Formula & Space group & System & Method & Remark & Result & lab value \\
\hline
ordered Hg$_{0.5}$Zn$_{0.5}$S & Cm & -0.8% isotropic strain within the (001) plane & GGA-PBEsol & - & theoretical electronic band gap 0.40 eV & - \\
Mn$_3$CdLi$_2$O$_8$ & R$\bar{3}$m & +3% isotropic strain within the (11$\bar{2}$0) plane & GGA-PBE & - & volume 12.0 Å³ per atom & - \\
VMoS$_2$Se$_2$ & P$\bar{6}$m2 & -0.75% isotropic strain within the (0001) plane & PBE+D3(BJ) & - & volume 17.7 Å³ per atom & - \\
ZrSnS4 & P2/m & +2% uniaxial strain along [001] & PET-OMAD-S+D3(BJ) (machine-learned potential) & without LO-TO splitting & highest phonon wavenumber at q = 0 (without LO–TO splitting) 333 cm^-1 & - \\
AlGa$_4$InAs$_6$ & P3m1 & - & GGA-PBE & - & E$_{form}$ -0.33 eV atom⁻¹ & - \\
PbTiSr$_2$O$_6$ & P4/mmm & at 1.5 GPa & SevenNet-l3i5 (machine-learned potential) & - & volume 13.8 Å³ per atom & - \\
ordered Ba$_{0.5}$Sr$_{0.5}$Hf$_{0.5}$Ti$_{0.5}$O$_3$ & Pmmm & +1.5% [001] uniaxial strain, lateral dimensions fixed & GGA-PBEsol & - & strain energy 3.002 meV/atom; uniaxial stress σ (positive in tension) 4.843 GPa & - \\
PdNiTe4 & P2/m & +0.75% shear strain between [010] and [100] & PBE+D3(BJ) & - & average nearest-neighbor distance 2.606 Å; min. Te–1NN distance 2.582 Å; largest Te–ligand distance in the first coordination shell 2.699 Å & - \\
GaTlMg$_{10}$ & C2 & -1.5% isotropic strain within the (001) plane & PBE+D3 & - & DOS near E$_F$ (about ±0.4 eV) 0.393 states/eV per atom & - \\
cubic perovskite PbMoO3 & Pm-3m & at 6 GPa & GGA-PBEsol & - & volume 12.2 Å³ per atom & - \\
ordered GaP$_{0.25}$As$_{0.25}$Sb$_{0.5}$ & Pm & +1.2% uniaxial deformation along [100] & SevenNet-l3i5 (machine-learned potential) & - & volume 25.7 Å³ per atom & - \\
Ni$_3$Pd$_2$RuSi$_3$ & Amm2 & - & PET-OMat-S (machine-learned potential) & - & E$_{form}$ -0.57 eV atom⁻¹ & - \\
Ni$_3$Ru$_2$Ta$_2$Si$_8$ & R3m & +0.5% isotropic strain within the (0001) plane & GGA-PBEsol & - & DOS near E$_F$ (about ±0.4 eV) 0.472 states/eV per atom; strain energy 0.416 meV/atom; mean in-plane stress σ$_∥$ (positive = tensile) 0.895 GPa & - \\
ordered In$_{0.5}$Ga$_{0.25}$Al$_{0.25}$Sb & Fmm2 & +0.75% isotropic strain within the (001) plane & GGA-PBE & - & unit-cell edge length a 9.171 Å; b 18.34 Å; c 12.73 Å; volumetric mass density 5.049 g cm⁻³; average nearest-neighbor distance 2.747 Å; min. Al–1NN distance 2.708 Å & - \\
GeSi$_2$O$_6$ & C222 & - & HSE & - & theoretical electronic band gap 6.60 eV & - \\
LaNi5 & P6/mmm & on the lattice of LaZn5 & GGA-PBEsol & - & average nearest-neighbor distance 2.688 Å; d$_{avg}$ (Ni site to first-shell neighbours) 2.632 Å & - \\
Cs3CoBr5 & I4/mcm & spins alternating (101) planes & GGA-PBEsol & - & volume 37.3 Å³ per atom & Cs3CoBr5 (I4/mcm): volume = 37.39 Å³/atom (diffraction) \\
hexagonal InNi$_2$ & P6$_3$/mmc & - & GGA-PBE & - & volume 14.2 Å³ per atom & volume = 12.97 Å³/atom (diffraction) \\
titanium orthosilicate (TiSiO$_4$) & F$\bar{4}$3m & I$\bar{4}$ before relaxation & GGA-PBEsol & - & total energy with respect to the F$\bar{4}$3m structure 0.00 meV/atom & - \\
AuCrS2 & R-3m & - & GGA-PBEsol & not the ground state & volume 16.4 Å³ per atom & AuCrS2 (R3m): volume = 18.78 Å³/atom (diffraction) \\
NaLi$_2$As & Fm$\bar{3}$m & - & PET-OMAD-S+D3(BJ) (machine-learned potential) & - & incompressibility 40 GPa & - \\
MgSn$_3$O$_4$ & Amm2 & (001) in-plane biaxial strain of +1.6%, no out-of-plane cell relaxation & PBE+D3(BJ) & - & lowest ω$_{opt}$(Γ) (< 0 if imaginary) 74.91 cm^-1; average high-frequency dielectric constant 6.221 & - \\
TaVNb2O10 & P1 & -4.5% biaxial strain in the (010) plane & MACE-MPA-0 (machine-learned potential) & - & strain energy 36.93 meV/atom; mean in-plane stress σ$_∥$ (positive = tensile) -9.219 GPa & - \\
rutile SnO2 & P42/mnm & - & HSE & - & theoretical electronic band gap 2.84 eV & band gap = 3.6 eV (n-type) \\